Simulation summary

monoclinic aluminium niobate | DFT (LDA) | volume 11.5 Å³ per atom
zinc-blende magnesium selenide (space group F4̄3m), P = 1 GPa | DFT (PBEsol) | volume 25.6 Å³ per atom
PtSnS₂Se₂ (space group C2/m), uniaxial strain ε = -1.6% along [001] | HSE06+D3(BJ) | volume 21.6 Å³ per atom
HfTiNbN3 (space group I4mm), at 4.5 GPa | DFT (PBEsol) | volume 10.4 Å³ per atom
TiPtGe (space group P63mc) | r2SCAN+rVV10 | volume 16.2 Å³ per atom
IrPd7 (space group Fm-3m) | r2SCAN+SOC | volume 14.8 Å³ per atom
V2AlC MAX phase (space group P63/mmc), -3% uniaxial strain along [11-20] | DFT (LDA) | volume 11.3 Å³ per atom
Sn₂SrCa₂O₇ (space group I4/mmm) | DFT (r2SCAN) | volume 13.6 Å³ per atom
AlB2-type titanium diboride (space group P6/mmm), uniaxial strain ε = -0.75% along [112̄0] | MS1 | volume 8.5 Å³ per atom [experimental value: unstrained TiB2 (P6/mmm): volume = 8.55 Å³/atom (diffraction)]
ScAcTeO₆ (space group P312), uniaxial strain ε = -2% along [0001] | PBEsol+D3(BJ) | volume 14.2 Å³ per atom
tin(IV) selenide (SnSe₂) (space group R3̄m) | SCAN+rVV10 | volume 26.8 Å³ per atom [experimental value: SnSe2 (P-3m1): volume = 25.74 Å³/atom (diffraction)]
Pd4Te7Se (space group P3m1) | PET-OMAD-S (machine-learned potential) | volume 23.2 Å³ per atom